Simulation summary

Within PBEsol, InGa3O6 (Cm) is found to have a ΔE_f of -1.79 eV per atom.

Within SevenNet-0 (machine-learned potential), ordered Mg0.5Zn0.5Se (P4/mmm) is found to have an average volume per atom of 20.3 Å³ per atom.

Within PBE, Sb2GaP2As (Imm2) is found to have a DOS near E_F (about ±0.2 eV) of 0.297 states/eV per atom.

Within r²SCAN, RhHfGe (P-62m) (P = 4 GPa) is found to have an average volume per atom of 15.9 Å³ per atom.

NaLaTi2O6 (sodium lanthanum titanate) (Amm2) (+2.4% biaxial strain parallel to (010), zero out-of-plane strain) was studied in PBEsol, where its conduction-band effective mass equals 0.97 mₑ.

Ti2PbSrO6 (P4/mmm) was studied in PBEsol0, where its theoretical E_gap equals 3.91 eV. Measurements on Pb0.5Sr0.5TiO3 (alloy) find an optical gap of 3.55 eV (film).

Within PBE, YF3 (yttrium(III) fluoride) (Pm-3m) is found to have a theoretical E_gap of 7.19 eV.

Ni2AuSn (Fm-3m) was studied in r²SCAN, where its ΔE_f equals -0.08 eV per atom.

Within LDA+U, CdCl2-type nickelous iodide (remark: not the ground state) is found to have a total magnetic moment per atom of 0.67 μB/atom.

Within MACE-MPA-0 (machine-learned potential), Sn3Si4Ge7 (R3m) (R3m order with 14% unlike pairs) is found to have a total energy minus that of the R3m configuration in which 29% of pairs are unlike of -5.766 meV/atom.

Within PBE, Ni3Pd3CoMn (Pmm2) is found to have a DOS near E_F (about ±0.2 eV) of 1.102 states/eV per atom, a spin polarization near the Fermi level of -70.34 % and a maximum atom-resolved spin moment of 3.721 μB.

Within PBE, InSc2YN4 (R3m) is found to have a bulk modulus B of 177 GPa.

PbYAsI2 (P-6m2) (cell parameters taken from YPbPI2) was studied in rVV10, where its avg. NN distance r_NN equals 3.054 Å and its average As-site bond length (3 nearest neighbors) equals 2.619 Å.

TiFe (Pm-3m) was studied in PBE (remark: doubtful), where its DOS near E_F (about ±0.2 eV) equals 0.295 states/eV per atom and its mean magnitude of the group velocity on the Fermi surface equals 4.101 10⁵ m/s.

ordered CaZr0.5Ti0.5O3 (I4/m) was studied in PBE (remark: doubtful), where its hole effective mass (harmonic mean over directions) equals 0.747 mₑ.

Ti4C3 (R3m) was studied in PBE, where its average volume per atom equals 11.7 Å³ per atom.

CuLiCl2 (R-3m) was studied in r²SCAN, where its conduction-band effective mass equals 0.40 mₑ.

Within LDA, CdI2-type MgBr2 (P-3m1) (+0.5% biaxial strain in the (0001) plane) (remark: doubtful; without LO-TO splitting) is found to have a highest-frequency Γ mode without LO–TO splitting of 313 cm^-1.

Ga8CuLu2 (P4/mmm) was studied in PBE, where its average volume per atom equals 18.3 Å³ per atom.

Within r²SCAN, Ni3SO6 (R3) (ferromagnetic (10-10) planes stacked antiferromagnetically) is found to have a total magnetic moment per atom of 0.00 μB/atom.

Within r²SCAN, Ga2InSb2As (Imm2) is found to have a ΔE_f of -0.29 eV per atom.

SnHfS4 (Cmmm) was studied in PET-OMAD-S (machine-learned potential), where its average volume per atom equals 22.4 Å³ per atom.

Sn2CuAu (P3m1) (uniaxial [0001] strain of -2%) was studied in PET-OMat-S (machine-learned potential), where its strain energy E_s equals 2.812 meV/atom and its stress along the uniaxial loading direction (positive for tension) equals -2.150 GPa.

rock-salt ZrN (Fm-3m) (+3% biaxial strain in the (001) plane) was studied in RPBE, where its average volume per atom equals 12.9 Å³ per atom. Experiment gives unstrained ZrN (Fm-3m) a volume of 11.99 Å³/atom (diffraction).